DFT results

Compound	Symmetry	Case	Functional	Remark	Result	lab value
cubic Ir<sub>7</sub>In	Fm-3m	-	DFT-PBEsol	without LO-TO splitting	highest-frequency Γ mode without LO–TO splitting 234 cm^-1	-
InMnI3	C2/m	-	DFT-PBEsol	doubtful: it includes the strain energy of another functional's geometry	enthalpy of formation -0.5 eV per atom	-
cubic Ta<sub>3</sub>Sn	Pm-3n	at 8 gigapascals	DFT-r2SCAN	-	a-axis length 5.231 Å; volumetric mass density 15.35 g/cc; avg. NN distance r<sub>NN</sub> 2.693 Å; shortest Ta–X distance (X in the first shell) 2.615 Å; longest Ta bond length in the first coordination shell 3.203 Å; relative volume change -3.794 %	Ta3Sn (Pm-3n) at ambient pressure: a = 5.276 Å (diffraction)
tetragonal Zr<sub>2</sub>GeAs<sub>3</sub>	P-4m2	-	DFT (LDA)	-	computed energy gap 0.0 eV	-
monoclinic ordered Sn<sub>0.5</sub>Ge<sub>0.5</sub>Pb<sub>2</sub>	Cm	-	DFT-r2SCAN	-	electronic density of states near the Fermi level (within about 0.2 eV) 0.205 states/eV per atom	-
tetragonal HfW<sub>3</sub>N<sub>2</sub>	P4mm	-	rSCAN	doubtful: it includes the strain energy of another functional's geometry	enthalpy of formation -0.7 eV per atom	-
orthorhombic CaYCo<sub>2</sub>Al	Imm2	-	DFT-HSE06	doubtful: it relaxed to a cell whose proportions differ from the given one's by over 8%	computed energy gap 0.0 eV	-
Ga4AlAs2Sb3	Imm2	+2% biaxial strain in the (100) plane	DFT-HSE06	-	computed energy gap 0.5 eV	-
rhombohedral Mn<sub>2</sub>CrGaO<sub>6</sub>	R3	-	DFT-r2SCAN	-	enthalpy of formation -2.2 eV per atom	-
rhombohedral Ge<sub>6</sub>H<sub>12</sub>N<sub>3</sub>OP	R3m	-	rVV10	-	m<sub>e</sub>* 0.96 m_0	-
triclinic C<sub>12</sub>H<sub>10</sub>N<sub>2</sub>Te<sub>2</sub>	P1	at 4.5 gigapascals	PET-OMAD-S+D3(BJ) (machine-learned potential)	-	volume per atom 9 Å³/atom	-
perovskite KZnF3	Pm-3m	+2.4% biaxial strain in the (110) plane, other dimensions held	DFT-PBEsol	-	static dielectric constant ε<sub>0</sub> 12	unstrained KZnF3 (Pm-3m): static permittivity = 8.6 (single crystal, infrared reflectivity at room temperature)